Task: estimate the HSE06 result for rhodium at the titanium position in TiO2-II [Pbcn] (1 in 8).
Answer: computed widest gap near the Fermi level 1.670 eV, computed gap between filled and empty levels 1.670 eV, net spin moment of the cell 1 μB and largest spin moment on one atom 0.603 μB
Experiment gives TiO2 (Pbcn) a band gap of 3.18 eV (powder, nanostructure, valence-loss EELS and UV-VIS diffuse reflectance).

Task: estimate the r2SCAN result for neutral gallium on the thallium site (site 1 of 2) in YTl2GaI6 [R3] (30-atom cell).
Answer: computed widest gap near the Fermi level 2.833 eV and computed gap between filled and empty levels 2.833 eV

Q: What does LDA give for Bi substituting for As in Ge2As2Te5 [P-3m1] (1 in 8)?
A: The computed widest gap near the Fermi level is 0.300 eV and the computed gap between filled and empty levels is 0.300 eV.

Task: estimate the GW (G0W0@r2SCAN) result for cristobalite-like GeSe2 [I-42d].
Answer: computed widest gap near the Fermi level 2.616 eV and computed gap between filled and empty levels 2.616 eV
Measurements on GeSe2 (amorphous) find an optical gap of 2.18 eV (298 K, Tauc gap).

Q: What does HSE06 give for lead at the indium position (6-fold site) in orthorhombic Ba2In2O5 (1 in 8) (remark: doubtful: the moment doesn't fit the electron count, so bands are partly filled on this k-mesh)?
A: The computed widest gap near the Fermi level is 0.886 eV, the computed gap between filled and empty levels is 0.000 eV, the net spin moment of the cell is 0.750 μB and the largest spin moment on one atom is 0.146 μB.
When Ba2In2O5 (Ima2) is measured, the optical gap is 2.94 eV (at an unstated temperature, by diffuse reflectance spectroscopy, on a polycrystal).

Q: What does HSE06@PBE give for a sheet of Sb2S3?
A: The computed widest gap near the Fermi level is 1.738 eV and the computed gap between filled and empty levels is 1.738 eV.

Task: estimate the TASK result for vanadium at the tin position in Ca2SnO4 [Imma] (1 in 4) (remark: doubtful).
Answer: computed widest gap near the Fermi level 1.489 eV
Measurements on undoped Ca2SnO4 (Pbam) find a band gap of 5.05 eV.

Task: estimate the PBEsol result for a neutral Sc vacancy (site 2 of 4) in Sc4InAl2N7 [Cm] (42-atom cell).
Answer: computed widest gap near the Fermi level 1.254 eV and computed gap between filled and empty levels 0.000 eV

Task: estimate the r2SCAN+rVV10 result for antimony at the tellurium position (next to 3 Ba, 2 Ca and 1 Sr) in Ba2SrCaTe4 [P2/m] (1 in 16).
Answer: computed widest gap near the Fermi level 1.054 eV and computed gap between filled and empty levels 0.311 eV

Task: estimate the PBEsol result for lead at the indium position in InAl3PAs3 [Pmm2] (1 in 4).
Answer: computed widest gap near the Fermi level 0.544 eV and computed gap between filled and empty levels 0.000 eV

Task: estimate the HISS result for neutral selenium on the tellurium site (3-fold site) in a sheet of Te2Se (48-atom cell).
Answer: computed widest gap near the Fermi level 1.242 eV and computed gap between filled and empty levels 1.242 eV

Q: What does RS-DDH give for InAl5P2As4 [P3m1]?
A: The computed widest gap near the Fermi level is 1.291 eV and the computed gap between filled and empty levels is 1.291 eV.

Q: What does r2SCAN give for B1 AlN?
A: The computed widest gap near the Fermi level is 5.556 eV and the computed gap between filled and empty levels is 5.556 eV.
As measured, AlN (wurtzite, P63mc) has a band gap of 6.2 eV (298 K).

Q: What does PBEsol give for a neutral P interstitial in Ga3P2As [Pmn21] (24-atom cell)?
A: The computed widest gap near the Fermi level is 0.306 eV and the computed gap between filled and empty levels is 0.000 eV.

Task: estimate the HSE06 result for gallium at the silicon position (site 1 of 2) in two-layer pseudowollastonite (CaSiO3) (1 in 6).
Answer: computed widest gap near the Fermi level 5.309 eV, computed gap between filled and empty levels 0.272 eV, net spin moment of the cell 1 μB and largest spin moment on one atom 0.350 μB

Q: What does HSE06 give for Sc2GaAlN4 [C2/m]?
A: The computed widest gap near the Fermi level is 2.296 eV and the computed gap between filled and empty levels is 2.296 eV.